Simulation summary

When Ru7Al (I4/mmm) is calculated with HSE12, the volume per atom is 13.4 Å³ per atom.

We ran EAM (force field) on dhcp aluminum (No. 194) and found that its volume per atom is 16.7 Å³ per atom. Experiment gives Al (Fm-3m) a volume of 16.41 Å³/atom (diffraction).

When kesterite-type CZGS is calculated with PET-OMat-S (machine-learned potential), the volume per atom is 19.0 Å³ per atom.

We ran PBEsol on Ca3OSi (No. 62) and found that its volume per atom is 20.3 Å³ per atom. Measurements on Ca3OSi (Pnma) find a volume of 20.98 Å³/atom (diffraction).

We ran HSE06+D3(BJ) on Pt2S2Se4Sn (No. 156) (+1.5% uniaxial strain along [0001]) and found that its volume per atom is 20.4 Å³ per atom.

We ran CHGNet 0.3.0 (machine-learned potential) on iron mononitride (No. 139) and found that its volume per atom is 8.4 Å³ per atom. Experiment gives FeN (F-43m) a volume of 9.99 Å³/atom (diffraction).

We ran EAM (force field) on TaMoNiAl9 (R3) (at 20 GPa) and found that its volume per atom is 13.9 Å³ per atom.

We ran PBEsol on Ni9Pt (No. 187) (no spin) and found that its volume per atom is 11.0 Å³ per atom.

When AsCa2H (No. 129) is calculated with PBEsol, the volume per atom is 19.4 Å³ per atom.

We ran r2SCAN on HgMg2S2Te (No. 156) and found that its volume per atom is 26.9 Å³ per atom.

When Pb2FeAsO6 (Fm-3m) is calculated with PBEsol (remark: not the ground state), the volume per atom is 11.7 Å³ per atom.

When pentacopper silicide (No. 12) is calculated with r2SCAN, the volume per atom is 11.6 Å³ per atom.